Calculations on thortveitite-type In2Si2O7 (-0.8% uniaxial strain along [001]) with HSE06+BSE yield an index of refraction at 589 nm (excitons included) of 1.891.
With rVV10, we obtain for C5FeO5 (C2/c, monoclinic) (+2% biaxial strain in the (001) plane) a calculated E_gap of 3.37 eV.
Calculations on CaScSb2 (I4/mmm, tetragonal) (+2.4% biaxial strain in the (001) plane) with GGA-PBEsol (remark: doubtful) yield an E_strained − E_unstrained of 8.359 meV/atom.
With GGA-PBEsol, we obtain for NbMoPt6 (P4/mmm, tetragonal) a formation energy of -0.34 eV atom⁻¹.
With r2SCAN meta-GGA, we obtain for Ta4Ir5Bi5 (I-4, tetragonal) (remark: doubtful: two programs disagree under PBEsol) a calculated direct band gap of 1.282 eV.
With HISS, we obtain for RhCu3Al3 (R3m, rhombohedral) a calculated E_gap of 0.00 eV.
With HSE06+D3(BJ), we obtain for CTe2 (Ibam, orthorhombic) (remark: doubtful: the gap is so narrow that the bands may be crossed or inverted) a calculated E_gap of 0.02 eV.
With GGA-PBEsol, we obtain for Co3Ni (I4/mmm, tetragonal) (-1% uniaxial strain along [110]) a density of states N(E) averaged over approximately EF ± 0.2 eV of 1.023 states/eV per atom, a spin polarisation of the electronic states near the Fermi level of -71.48 %, a largest single-site spin moment (m_max) of 1.697 μ_B, an E_strained − E_unstrained of 1.271 meV/atom and a uniaxial stress (tension positive) of -3.492 GPa.
With PET-MAD-S 1.6 (machine-learned potential), we obtain for MgZnSe2 (P3m1, trigonal) a modulus of rigidity (Hill average) of 21.55 GPa, an E_Hill of 56.88 GPa, a C11 of 83.06 GPa, a C12 of 38.87 GPa, a C13 of 33.31 GPa and a C33 of 97.23 GPa.
Calculations on La2Hf2O5Se2 (I4/mmm) with OFR2 yield an optical absorption threshold at 10 per micron of 3.531 eV, a 589 nm reflectivity of 19.69 %, an index of refraction at 589 nm of 2.595, an extinction coefficient at 589 nm of 0.003, an index of refraction at 193 nm of 2.532 and an extinction coefficient at 193 nm of 1.780.
Calculations on HgZn2Cd2STe4 (P1, triclinic) (P1 order with 67% unlike pairs) with r2SCAN meta-GGA yield a relative energy E_rel (reference: C2 ordering) of -0.671 meV/atom.
Calculations on Al4NP2As (P3m1, trigonal) with PET-MAD-S 1.6 (machine-learned potential) yield a bulk elastic modulus of 92 GPa.
With rVV10, we obtain for C8H2Cl4O4 (C2/m) (on the lattice of C8H2Br4O4) an avg. NN distance rNN of 1.354 Å and a first-shell ⟨d⟩ at the Cl site of 1.735 Å.
With GGA-PBEsol, we obtain for ZrPdSi (Pnma, orthorhombic) a formation energy of -1.09 eV atom⁻¹.
With PET-OMAD-S (machine-learned potential), we obtain for TiTaSi (I4/mmm) a formation energy of -0.58 eV atom⁻¹.
Calculations on Sr2PdPtAu2Al4 (Amm2, orthorhombic) (on the lattice of Ca2PdPtAu2Al4) with GGA-PBEsol yield a density of states N(E) averaged over approximately EF ± 0.2 eV of 0.486 states/eV per atom.
Calculations on Ge2Sb2Te3S2 (Cm, monoclinic) with r2SCAN meta-GGA yield an atomic volume of 29.4 Å^3/atom.
With optB86b-vdW+SOC, we obtain for Sr2LuRuO6 (P4/mmm) (remark: not the ground state) a density of states N(E) averaged over approximately EF ± 0.2 eV of 0.403 states/eV per atom, a largest single-site spin moment (m_max) of 1.606 μ_B and a maximum absolute local orbital moment of 0.050 μ_B. Experiment gives Sr2LuRuO6 (P21/c) an ordered moment of 2.1 μB (powder, for Ru, neutron diffraction).
With rev-vdW-DF2, we obtain for CuSnZn2O4 (Imm2, orthorhombic) (at 4 GPa) a lattice parameter a of 5.519 Å, a b lattice parameter of 5.520 Å, a cell length c of 7.116 Å, a density ρ of 5.775 g/cm³, an avg. NN distance rNN of 2.007 Å and a shortest bond length from O to its first coordination sphere of 1.964 Å.
Calculations on Rb2KCu3As2 (R-3m, rhombohedral) with GGA-PBEsol yield a bulk elastic modulus of 25 GPa.
With r2SCAN+D3(BJ), we obtain for CO2 (P42/mnm) (at 6 GPa) a minimum optical phonon frequency ω_min at the Γ point (imaginary modes negative) of 159.6 cm⁻¹.
With r2SCAN meta-GGA, we obtain for PoSe3 (Im-3m, cubic) (+0.75% biaxial strain in the (001) plane) a density ρ of 7.074 g/cm³, an avg. NN distance rNN of 2.943 Å, a shortest bond length from Se to its first coordination sphere of 2.943 Å, a longest center-to-vertex distance in the Se coordination polyhedron of 2.982 Å and an ε⊥ (normal to the (001) plane) of -0.589 %.
With GGA-PBEsol, we obtain for Cs4Ge2Cl4IBr3 (Amm2, orthorhombic) a formation energy of -1.51 eV atom⁻¹.
Calculations on HfPd8 (I4/mmm) (+2% uniaxial strain along [001]) with r2SCAN-L yield a density of states N(E) averaged over approximately EF ± 0.2 eV of 0.942 states/eV per atom.